Computed values

orthorhombic Al₃NP₂ [C222], under uniaxial strain of -1% in the [100] direction by MACE-MPA-0 (machine-learned potential) → average volume per atom 16.6 Å3/atom
trigonal Ba₂TiVS₆ [P3̄m1], biaxial ε∥ = +0.75%, (112̄0) plane by CHGNet 0.3.0 (machine-learned potential) → average volume per atom 23.0 Å3/atom
PdNi3Si4 [Pm], +1.2% uniaxial strain along [001] by PET-OMat-S (machine-learned potential) → average volume per atom 12.9 Å3/atom
orthorhombic Pt₂GeSi [Pmc2₁], biaxial ε∥ = +1%, (001) plane by SevenNet-0 (machine-learned potential) → average volume per atom 16.4 Å3/atom
kochkarite (PbBi4Te7) [P-3m1], +2.4% uniaxial strain along [11-20] by PET-OMAD-S+D3(BJ) (machine-learned potential) → average volume per atom 31.7 Å3/atom
orthorhombic SnCSi₂O₈ [Pmmm] by MACE-MPA-0 (machine-learned potential) → average volume per atom 8.7 Å3/atom
monoclinic Sn₂STe [Pm] by DFT-PBE → average volume per atom 30.3 Å3/atom
orthorhombic CuGaS₂ [Pmn2₁] by RPBE+D3 → average volume per atom 16.2 Å3/atom; vs measured: CuGaS2 (I-42d): volume = 18.75 Å³/atom (diffraction)
cubic Co₂SiO₄ [Fd3̄m], at 8 GPa by DFT-PBE → average volume per atom 9.3 Å3/atom; vs measured: Co2SiO4 (Pnma) at ambient pressure: volume = 10.56 Å³/atom (diffraction)
orthorhombic Pt₁₀Tl₂AsP [Pmmm], under uniaxial strain of -0.8% in the [100] direction by DFT-PBEsol → average volume per atom 16.1 Å3/atom
tetragonal GaAlO₃ [I4/mcm], at 16 GPa by DFT-PBEsol → average volume per atom 8.6 Å3/atom
rhombohedral ZnSe [R3m] by CHGNet 0.3.0 (machine-learned potential) → average volume per atom 23.7 Å3/atom; vs measured: ZnSe (F-43m): volume = 22.55 Å³/atom (diffraction)
fcc Co by DFT-PBE → average volume per atom 10.8 Å3/atom; vs measured: volume = 11.13 Å³/atom (diffraction)
tetragonal Cs₂PbSnBr₆ [P4/m] by PET-OMat-S+D3(BJ) (machine-learned potential) → average volume per atom 39.5 Å3/atom
hexagonal Cu₂TeSe [P6̄m2], biaxial ε∥ = -1%, (0001) plane by revPBE → average volume per atom 20.0 Å3/atom
rhombohedral GaF₃ by DFT-PBE → average volume per atom 12.5 Å3/atom; vs measured: volume = 11.77 Å³/atom (293 K, diffraction)